Calculated properties

GGA-PBEsol gives YCuOS [P4/nmm, no. 129] a compression modulus of 102 GPa. HSE06 hybrid DFT predicts that TiWCu [P4/nmm, no. 129] (remark: doubtful: it includes the strain energy of another functional's geometry) has a formation energy of -0.11 eV atom⁻¹. GGA-PBEsol predicts that Na$_{2}$BF$_{5}$ [I4$_{1}$/amd, no. 141] has an elastic tensor component C$_{44}$ of 20.39 GPa, a maximum zone-centre phonon frequency ω$_{max}$ of the modelled cell of 1061 cm⁻¹, an isotropic Poisson ratio (VRH) of 0.274, a polycrystalline longitudinal sound velocity of 4.693 km s⁻¹, an aggregate shear-wave velocity V$_{S}$ of 2.618 km s⁻¹ and an elastic Debye temperature θ$_{D}$ of 363.0 K. DFT-LDA gives Cs2MoOBr5 [I4mm] a largest on-site spin moment of 0.894 μB. revTPSS predicts that In$_{3}$Sn$_{2}$GeSb$_{3}$ [R3, no. 146] has a near-Fermi-level density of states (DOS, window half-width ≈ 0.4 eV) of 0.383 states/eV per atom. r²SCAN+rVV10 gives BaNi$_{2}$Cd [R$\bar{3}$m, no. 166] a near-Fermi-level density of states (DOS, window half-width ≈ 0.2 eV) of 0.636 states/eV per atom and a mean Fermi velocity ⟨v$_{F}$⟩ of 4.770 10⁵ m/s. GGA-PBEsol gives NiAs-type TiAs a ρ$_{0λ}$ within the basal plane of 17.46 10⁻¹⁶ Ω m² and an out-of-plane (c-axis) ρλ product of 9.082 10⁻¹⁶ Ω m². HSE06 hybrid DFT predicts that NaAg$_{4}$Cl$_{5}$ [I4/mmm, no. 139] ([001] axis strained uniaxially by +0.75%) has a theoretical band gap of 2.63 eV. HSE06 hybrid DFT gives BaN$_{2}$ [C2/c, no. 15] (remark: without LO-TO splitting) a highest Γ-point phonon frequency of 1686 cm⁻¹. r2SCAN meta-GGA predicts that SrZnSi$_{2}$N$_{4}$ [I$\bar{4}$, no. 82] has a m$_{e}$* of 0.34 m0. GGA-PBEsol predicts that Ca$_{2}$Pt$_{2}$CoNiP$_{4}$ [C222, no. 21] (remark: without LO-TO splitting) has a highest Γ-point phonon frequency of 408 cm⁻¹. GGA-PBEsol predicts that LaRh$_{2}$Pd$_{4}$ [I4/mmm, no. 139] has a formation energy of -0.36 eV atom⁻¹. PET-OMAD-S (machine-learned potential) gives Ag3NbSeTe3 [R3m] a formation energy of -0.23 eV atom⁻¹. vdW-DF-cx predicts that In3SeS [P2/m] has a near-Fermi-level density of states (DOS, window half-width ≈ 0.4 eV) of 0.228 states/eV per atom. Stillinger-Weber (force field) gives Hg2Zn3S3Se2 [R3m] (remark: without LO-TO splitting) a highest Γ-point phonon frequency of 449 cm⁻¹. PET-OMat-S (machine-learned potential) gives LaPt$_{4}$Al$_{3}$ [R$\bar{3}$m, no. 166] a lowest optical phonon frequency at Γ (imaginary shown as negative) of 62.50 cm⁻¹. r2SCAN meta-GGA predicts that AgZn$_{2}$AlS$_{4}$ [I$\bar{4}$2m, no. 121] has a mean atomic volume of 20.4 Å³/atom. PET-OMat-S (machine-learned potential) gives TiW$_{2}$TaSi$_{4}$ [Pmm2, no. 25] (remark: without LO-TO splitting) a highest Γ-point phonon frequency of 409 cm⁻¹. PET-MAD-S 1.6+D3(BJ) (machine-learned potential) predicts that SiF$_{4}$ [I$\bar{4}$3m, no. 217] has a lowest optical phonon frequency at Γ (imaginary shown as negative) of 111.4 cm⁻¹. DFT-LDA predicts that MgPtNiZn [I$\bar{4}$m2, no. 119] has a near-Fermi-level density of states (DOS, window half-width ≈ 0.2 eV) of 0.276 states/eV per atom and a mean Fermi velocity ⟨v$_{F}$⟩ of 8.370 10⁵ m/s. GGA-PBEsol predicts that Rb$_{4}$HIBr$_{2}$ [P2/m, no. 10] (remark: doubtful) has a hole effective mass m$_{h}$* harmonically averaged over directions of 4.574 m0. DFT-LDA predicts that ZrTa$_{2}$ [Fd$\bar{3}$m, no. 227] has a near-Fermi-level density of states (DOS, window half-width ≈ 0.2 eV) of 1.789 states/eV per atom. PBEsol on HSE06 bands with spin–orbit coupling predicts that half-Heusler TiPdGe (-1.5% equibiaxial strain in (110)) has an electron mobility (directional average, 300 K) of 114.3 cm²/Vs, an electron mobility μ$_{n}$ (avg. in strained plane, T = 300 K) of 106.7 cm²/Vs, an electron mobility μ$_{⊥}$ (perpendicular to the strained plane, T = 300 K) of 129.6 cm²/Vs, a μ$_{p}$ at room temperature (isotropic average) of 107.2 cm²/Vs, a hole mobility at room temperature averaged over directions in the strained plane of 140.2 cm²/Vs and a μ$_{h}$ (300 K, perpendicular to the strained plane) of 41.31 cm²/Vs. HSE06 hybrid DFT predicts that Ta2Mn3Be [R-3m] has a near-Fermi-level density of states (DOS, window half-width ≈ 0.2 eV) of 0.602 states/eV per atom, a G$_{H}$ of 82.45 GPa, a Young's modulus E in the Hill approximation of 223.7 GPa, an elastic tensor component C$_{11}$ of 398.1 GPa, an elastic tensor component C$_{12}$ of 246.8 GPa and an elastic tensor component C$_{13}$ of 166.4 GPa. PET-OMat-S (machine-learned potential) gives WRhPtNi [I-4m2] a lowest optical phonon frequency at Γ (imaginary shown as negative) of 123.0 cm⁻¹. r²SCAN+SOC predicts that TaRh2 [Cmcm] (-3.6% biaxial strain in the (010) plane) has a near-Fermi-level density of states (DOS, window half-width ≈ 0.2 eV) of 0.669 states/eV per atom, a strain energy per atom of 49.54 meV/atom and a half-trace of the in-plane stress tensor (compression negative) of -14.81 GPa. HSE06 hybrid DFT predicts that BaSrAg2P2 [P-3m1] has a lowest optical phonon frequency at Γ (imaginary shown as negative) of 75.24 cm⁻¹. r2SCAN meta-GGA predicts that ordered Zn$_{0.5}$Cd$_{0.25}$Hg$_{0.25}$S$_{0.75}$Se$_{0.25}$ [Amm2, no. 38] has a lowest optical phonon frequency at Γ (imaginary shown as negative) of 27.64 cm⁻¹. HSE06 hybrid DFT predicts that infinite-layer CaFeO$_{2}$ [P4/mmm, no. 123] has a mean atomic volume of 12.5 Å³/atom. In the lab, it shows a volume of 12.69 Å³/atom (diffraction). HISS+SOC gives Nb1 O10 P2 Sb1 [P4mm] (+0.8% isotropic strain within the (001) plane) a theoretical band gap of 4.17 eV. DD-RSH-CAM predicts that AgAlGeO4 [I-4] has a theoretical minimum direct energy gap of 6.374 eV. r2SCAN meta-GGA gives Li4OI2 [I4/mmm] (on the lattice of Li4OBr2) an avg. NN distance r$_{NN}$ of 2.135 angstrom and an average I-site bond length (9 nearest neighbors) of 2.843 angstrom.